{"compound": "ordered CuIn₀.₅Al₀.₅S₂", "space_group": "P3̄m1", "method": "DFT (PBEsol)", "G_VRH [GPa]": 17.35, "Hill Young's modulus E_H [GPa]": 48.25, "elastic tensor component C11 [GPa]": 92.16, "elastic tensor component C12 [GPa]": 37.52, "elastic tensor component C13 [GPa]": 54.62}
{"compound": "TaTi3C4", "space_group": "P-43m", "method": "PET-OMat-S (machine-learned potential)", "G_VRH [GPa]": 54.51, "Hill Young's modulus E_H [GPa]": 147.5, "elastic tensor component C11 [GPa]": 217.9, "elastic tensor component C12 [GPa]": 142.1, "elastic tensor component C44 [GPa]": 69.54}
{"compound": "ZrS₂ (zirconium disulfide)", "space_group": "P3̄m1", "method": "PBE+D3(BJ)", "G_VRH [GPa]": 27.74, "Hill Young's modulus E_H [GPa]": 67.38, "elastic tensor component C11 [GPa]": 137.0, "elastic tensor component C12 [GPa]": 26.49, "elastic tensor component C13 [GPa]": 8.82}
{"compound": "Sr₂PdWO₆", "space_group": "Fm3̄m", "method": "PET-OMat-S (machine-learned potential)", "G_VRH [GPa]": 51.09, "Hill Young's modulus E_H [GPa]": 135.2, "elastic tensor component C11 [GPa]": 238.4, "elastic tensor component C12 [GPa]": 71.83, "elastic tensor component C44 [GPa]": 36.44, "Poisson's ratio (Hill)": 0.323}
{"compound": "YInGa2O6", "space_group": "R3", "method": "MACE-MPA-0 (machine-learned potential)", "G_VRH [GPa]": 64.07, "Hill Young's modulus E_H [GPa]": 169.9, "elastic tensor component C11 [GPa]": 274.1, "elastic tensor component C12 [GPa]": 142.2, "elastic tensor component C13 [GPa]": 106.4, "elastic tensor component C33 [GPa]": 224.1}
{"compound": "Ga₆PAs₂Sb₃", "space_group": "Pm", "method": "DFT (PBEsol)", "remark": "doubtful", "G_VRH [GPa]": 34.51, "Hill Young's modulus E_H [GPa]": 86.89, "Poisson's ratio (Hill)": 0.259, "estimated Vickers hardness (empirical correlation) [GPa]": 5.211, "longitudinal wave velocity of the polycrystalline aggregate [km/s]": 4.466, "polycrystalline shear wave velocity [km/s]": 2.547}
{"compound": "ZrTa2B3", "space_group": "P-3m1", "method": "MACE-MPA-0 (machine-learned potential)", "G_VRH [GPa]": 145.6, "Hill Young's modulus E_H [GPa]": 363.6, "elastic tensor component C11 [GPa]": 430.9, "elastic tensor component C12 [GPa]": 130.5, "elastic tensor component C13 [GPa]": 168.0, "elastic tensor component C33 [GPa]": 377.0}
{"compound": "ordered Ga₂.₅Al₀.₅NP₂", "space_group": "Cm", "method": "MACE-MPA-0 (machine-learned potential)", "G_VRH [GPa]": 38.15, "Hill Young's modulus E_H [GPa]": 98.16}
{"compound": "PtZn", "space_group": "P4/mmm", "system": "with the lattice vectors of NiZn", "method": "PET-OMAD-S (machine-learned potential)", "G_VRH [GPa]": 158.7, "Hill Young's modulus E_H [GPa]": 430.7, "elastic tensor component C11 [GPa]": 785.4, "elastic tensor component C12 [GPa]": 330.5, "elastic tensor component C13 [GPa]": 441.6, "elastic tensor component C33 [GPa]": 559.8}
{"compound": "InGa₂P₃", "space_group": "P3m1", "system": "with the lattice vectors of InGa₂As₃", "method": "DFT (PBE)", "G_VRH [GPa]": 34.71, "Hill Young's modulus E_H [GPa]": 77.74, "elastic tensor component C11 [GPa]": 82.29, "elastic tensor component C12 [GPa]": 13.13, "elastic tensor component C13 [GPa]": 6.16, "elastic tensor component C33 [GPa]": 91.17}
{"compound": "La2GeCl2", "space_group": "R-3m", "method": "MACE-MPA-0+D3(BJ) (machine-learned potential)", "G_VRH [GPa]": 13.57, "Hill Young's modulus E_H [GPa]": 35.42, "elastic tensor component C11 [GPa]": 70.04, "elastic tensor component C12 [GPa]": 28.16, "elastic tensor component C13 [GPa]": 16.04, "elastic tensor component C33 [GPa]": 34.21}
{"compound": "rocksalt tin monosulfide", "space_group": "Fm3̄m", "method": "optB88-vdW", "G_VRH [GPa]": 30.55, "Hill Young's modulus E_H [GPa]": 76.63, "elastic tensor component C11 [GPa]": 124.3, "elastic tensor component C12 [GPa]": 15.78, "elastic tensor component C44 [GPa]": 20.38, "Poisson's ratio (Hill)": 0.254, "measured": "SnS (Pnma): shear modulus 23.11 GPa (polycrystal, 97% dense, ultrasonic speeds), Young's modulus 39.6 GPa (ultrasonic pulse echo), Poisson's ratio 0.37 (ultrasonic pulse echo)"}
{"compound": "IrPdSi2", "space_group": "Pmn21", "method": "MACE-MPA-0 (machine-learned potential)", "G_VRH [GPa]": 76.81, "Hill Young's modulus E_H [GPa]": 201.3, "Poisson's ratio (Hill)": 0.310, "longitudinal wave velocity of the polycrystalline aggregate [km/s]": 5.273, "polycrystalline shear wave velocity [km/s]": 2.765, "Debye temperature from elastic wave velocities [K]": 376.2}
{"compound": "Pb₂SnSeTe₂", "space_group": "P3̄m1", "method": "PET-OMat-S (machine-learned potential)", "G_VRH [GPa]": 20.13, "Hill Young's modulus E_H [GPa]": 51.89, "elastic tensor component C11 [GPa]": 66.69, "elastic tensor component C12 [GPa]": 22.23, "elastic tensor component C13 [GPa]": 34.01, "elastic tensor component C33 [GPa]": 55.37}
{"compound": "AgCu2Au", "space_group": "P3m1", "method": "MACE-MPA-0 (machine-learned potential)", "G_VRH [GPa]": 32.13, "Hill Young's modulus E_H [GPa]": 88.08, "elastic tensor component C11 [GPa]": 166.5, "elastic tensor component C12 [GPa]": 105.5, "elastic tensor component C13 [GPa]": 77.75, "elastic tensor component C33 [GPa]": 170.2}
{"compound": "HfNbCN", "space_group": "P6̄m2", "method": "PET-MAD-S 1.6 (machine-learned potential)", "G_VRH [GPa]": 102.0, "Hill Young's modulus E_H [GPa]": 259.5, "Poisson's ratio (Hill)": 0.272, "longitudinal wave velocity of the polycrystalline aggregate [km/s]": 5.962, "polycrystalline shear wave velocity [km/s]": 3.338, "Debye temperature from elastic wave velocities [K]": 464.8}
{"compound": "cubic STO", "method": "DFT (r2SCAN)", "G_VRH [GPa]": 121.9, "Hill Young's modulus E_H [GPa]": 300.7, "elastic tensor component C11 [GPa]": 351.1, "elastic tensor component C12 [GPa]": 106.6, "elastic tensor component C44 [GPa]": 121.7, "measured": "shear modulus 116.78 GPa (perovskite, 298 K, Hill average of single-crystal elastic constants, ultrasonic pulse), Young's modulus 267 GPa, C11 311.6 GPa (cubic perovskite, single crystal, 295 K, resonant ultrasound spectroscopy), C12 104 GPa (cubic perovskite, resonant ultrasound spectroscopy), C44 121.5 GPa (cubic, single crystal, 298 K, adiabatic)"}
{"compound": "NaCl (sodium chloride)", "space_group": "P6₃/mmc", "method": "DFT (PBEsol)", "G_VRH [GPa]": 5.79, "Hill Young's modulus E_H [GPa]": 15.86, "measured": "NaCl (Fm-3m): Young's modulus 42 GPa (single crystal, whisker, along its axis); NaCl (cubic, Fm-3m): shear modulus 15 GPa (polycrystal, 293 K)"}
{"compound": "GaAs", "space_group": "P63mc", "system": "on the lattice of InAs", "method": "PW91", "remark": "doubtful", "G_VRH [GPa]": 25.90, "Hill Young's modulus E_H [GPa]": 51.43, "elastic tensor component C11 [GPa]": 52.32, "elastic tensor component C12 [GPa]": 1.34, "elastic tensor component C13 [GPa]": -3.68, "elastic tensor component C33 [GPa]": 59.56, "measured": "unstrained GaAs (F-43m): Young's modulus 119 GPa (single crystal); unstrained GaAs (phase not stated): shear modulus 46.6 GPa (isotropic average)"}
{"compound": "ordered Cd₀.₅Mg₀.₅Te", "space_group": "P3m1", "method": "PW91", "G_VRH [GPa]": 11.52, "Hill Young's modulus E_H [GPa]": 31.26, "elastic tensor component C11 [GPa]": 51.92, "elastic tensor component C12 [GPa]": 32.19, "elastic tensor component C13 [GPa]": 24.85}
{"compound": "In₂AlN₃", "space_group": "Immm", "system": "with the lattice vectors of Sc₂AlN₃", "method": "DFT (r2SCAN)", "G_VRH [GPa]": 159.7, "Hill Young's modulus E_H [GPa]": 403.5, "Poisson's ratio (Hill)": 0.263, "longitudinal wave velocity of the polycrystalline aggregate [km/s]": 7.940, "polycrystalline shear wave velocity [km/s]": 4.500}
{"compound": "TaGeC₂", "space_group": "P6₃mc", "method": "PET-MAD-S 1.6 (machine-learned potential)", "G_VRH [GPa]": 84.76, "Hill Young's modulus E_H [GPa]": 220.3, "elastic tensor component C11 [GPa]": 323.0, "elastic tensor component C12 [GPa]": 83.86, "elastic tensor component C13 [GPa]": 136.1, "elastic tensor component C33 [GPa]": 290.1}
{"compound": "GaAlSb2", "space_group": "R3m", "method": "r²SCAN+D4", "G_VRH [GPa]": 33.79, "Hill Young's modulus E_H [GPa]": 84.47, "elastic tensor component C11 [GPa]": 107.1, "elastic tensor component C12 [GPa]": 33.97, "elastic tensor component C13 [GPa]": 27.73}
{"compound": "CoPt2NiSi4", "space_group": "Pm", "method": "MACE-MPA-0 (machine-learned potential)", "G_VRH [GPa]": 79.05, "Hill Young's modulus E_H [GPa]": 206.3}
{"compound": "InBiF₄", "space_group": "Cmmm", "method": "DFT (PBEsol)", "G_VRH [GPa]": 7.15, "Hill Young's modulus E_H [GPa]": 19.87}
{"compound": "MoWRh₃Co₃", "space_group": "P4̄m2", "method": "SevenNet-0 (machine-learned potential)", "G_VRH [GPa]": 44.33, "Hill Young's modulus E_H [GPa]": 124.8, "elastic tensor component C11 [GPa]": 247.6, "elastic tensor component C12 [GPa]": 223.4, "elastic tensor component C13 [GPa]": 202.0, "elastic tensor component C33 [GPa]": 264.0}
{"compound": "Ni2InSb", "space_group": "Pmn21", "method": "PET-OMat-S (machine-learned potential)", "G_VRH [GPa]": 29.63, "Hill Young's modulus E_H [GPa]": 80.02}
{"compound": "SrGa₂P₂", "space_group": "P6₃/mmc", "method": "PET-OMAD-S (machine-learned potential)", "G_VRH [GPa]": 45.11, "Hill Young's modulus E_H [GPa]": 108.0, "elastic tensor component C11 [GPa]": 120.3, "elastic tensor component C12 [GPa]": 32.48, "elastic tensor component C13 [GPa]": 26.64, "elastic tensor component C33 [GPa]": 121.8}
{"compound": "ordered Hf₀.₅Ti₀.₅S₂", "space_group": "P3m1", "method": "PET-OMat-S+D3(BJ) (machine-learned potential)", "G_VRH [GPa]": 23.78, "Hill Young's modulus E_H [GPa]": 59.80, "elastic tensor component C11 [GPa]": 131.6, "elastic tensor component C12 [GPa]": 28.93, "elastic tensor component C13 [GPa]": 12.65, "elastic tensor component C33 [GPa]": 47.42}
{"compound": "Rb₂Bi₃", "space_group": "Fmmm", "method": "PET-OMat-S (machine-learned potential)", "G_VRH [GPa]": 6.37, "Hill Young's modulus E_H [GPa]": 17.09, "Poisson's ratio (Hill)": 0.340, "longitudinal wave velocity of the polycrystalline aggregate [km/s]": 2.087, "polycrystalline shear wave velocity [km/s]": 1.027, "Debye temperature from elastic wave velocities [K]": 97.35}
{"compound": "In₂B₃N₄P", "space_group": "Imm2", "method": "PET-OMat-S+D3(BJ) (machine-learned potential)", "G_VRH [GPa]": 89.22, "Hill Young's modulus E_H [GPa]": 231.9, "Poisson's ratio (Hill)": 0.299, "longitudinal wave velocity of the polycrystalline aggregate [km/s]": 7.466, "polycrystalline shear wave velocity [km/s]": 3.995, "Debye temperature from elastic wave velocities [K]": 609.2}
{"compound": "ordered Mg₀.₅Zn₀.₅O", "space_group": "P3m1", "method": "DFT-LDA", "G_VRH [GPa]": 41.26, "Hill Young's modulus E_H [GPa]": 112.9, "elastic tensor component C11 [GPa]": 211.2, "elastic tensor component C12 [GPa]": 128.7, "elastic tensor component C13 [GPa]": 115.1}